{"formula": "Ar2NaIF6", "sg": "Fm-3m", "xc": "DFT-r2SCAN", "formation energy [eV per atom]": -1.6}
{"formula": "cubic SrZrO3", "xc": "DFT-HSE06", "formation energy [eV per atom]": -3.4, "experiment": "SrZrO3 (Pnma): formation enthalpy = -1767.3 kJ/mol (298 K)"}
{"formula": "W2HI2Br3", "sg": "Ama2", "xc": "r2SCAN+U+rVV10", "formation energy [eV per atom]": -0.3}
{"formula": "TaTcTe4", "sg": "Pmmn", "xc": "r2SCAN+rVV10", "formation energy [eV per atom]": -0.4}
{"formula": "LiF", "sg": "P6_422", "xc": "DFT-HSE06", "formation energy [eV per atom]": -3.0, "experiment": "LiF (Fm-3m): formation enthalpy = -616.9 kJ/mol (298 K, NIST-JANAF thermochemical tables)"}
{"formula": "Eu2P2O7", "sg": "C2/m", "xc": "r2SCAN+rVV10", "formation energy [eV per atom]": -2.9}
{"formula": "CaLa3Ni4O12", "sg": "P-42m", "xc": "DFT-r2SCAN", "formation energy [eV per atom]": -2.3}
{"formula": "TlSbTe2", "sg": "P-3m1", "xc": "r2SCAN+rVV10", "formation energy [eV per atom]": -0.2}
{"formula": "BaF2·H2O", "sg": "Imm2", "xc": "r2SCAN+rVV10", "formation energy [eV per atom]": -2.6}
{"formula": "La3Mn2As2F7", "sg": "C2/m", "xc": "r2SCAN+U", "formation energy [eV per atom]": -3.2}
{"formula": "Tl4Mg3Mn2S7", "sg": "P3m1", "xc": "DFT-r2SCAN", "formation energy [eV per atom]": -1.0}
{"formula": "RbBe2PS", "sg": "P3m1", "xc": "DFT-r2SCAN", "formation energy [eV per atom]": -0.8}
{"formula": "AgFeCl6", "sg": "R3", "xc": "r2SCAN+U+rVV10", "formation energy [eV per atom]": -0.7}
{"formula": "Li4Mn5O11", "sg": "P-1", "xc": "r2SCAN+U", "formation energy [eV per atom]": -2.0}
{"formula": "Sc3Al(BO3)4", "sg": "R32", "xc": "DFT-PBE", "formation energy [eV per atom]": -2.8}
{"formula": "SrEu2Cl6", "sg": "P-62m", "xc": "DFT-r2SCAN", "formation energy [eV per atom]": -2.8}
{"formula": "PdXe2F2", "sg": "I4/mmm", "xc": "DFT-r2SCAN", "formation energy [eV per atom]": -0.7}
{"formula": "Cd5(BO3)3Cl", "sg": "Cm", "xc": "DFT-r2SCAN", "formation energy [eV per atom]": -1.9}
{"formula": "Hf3Fe4Si4", "sg": "Immm", "xc": "DFT-PBE", "formation energy [eV per atom]": -0.7}
{"formula": "Tl2AuNbO4", "sg": "C2/m", "xc": "r2SCAN+rVV10", "formation energy [eV per atom]": -1.5}
{"formula": "ReMn3C", "sg": "P4/mmm", "xc": "DFT-r2SCAN", "formation energy [eV per atom]": 0.0}
{"formula": "TlLaOSe", "sg": "P2_1/m", "xc": "DFT-r2SCAN", "formation energy [eV per atom]": -2.2}
{"formula": "Li2FeSi5O12", "sg": "C2", "xc": "DFT-r2SCAN", "formation energy [eV per atom]": -2.7}
{"formula": "Eu3O3Br2", "sg": "R-3m", "xc": "DFT-PBE", "formation energy [eV per atom]": -2.7}
{"formula": "ErIr4B4", "sg": "P4_2/n", "xc": "DFT-PBE", "formation energy [eV per atom]": -0.5}
{"formula": "VReB", "sg": "Cmcm", "xc": "DFT-PBE", "formation energy [eV per atom]": -0.5}
{"formula": "rhombohedral LaMnO3", "xc": "DFT-r2SCAN", "formation energy [eV per atom]": -3.0, "experiment": "LaMnO3 (Pnma): formation enthalpy = -1425 kJ/mol (298.15 K, experimental standard enthalpy)"}
{"formula": "LiGeBO3", "sg": "P-1", "xc": "DFT-HSE06", "formation energy [eV per atom]": -2.0}
{"formula": "2H-BaMnO3", "sg": "P63/mmc", "xc": "r2SCAN+rVV10", "formation energy [eV per atom]": -2.7}
{"formula": "SrMnGe", "sg": "P4/nmm", "xc": "DFT-r2SCAN", "formation energy [eV per atom]": -0.6}
{"formula": "KBeP", "sg": "P213", "xc": "DFT-r2SCAN", "formation energy [eV per atom]": -0.4}
{"formula": "P4S3I2", "sg": "Cm", "xc": "r2SCAN+D4", "formation energy [eV per atom]": -0.1}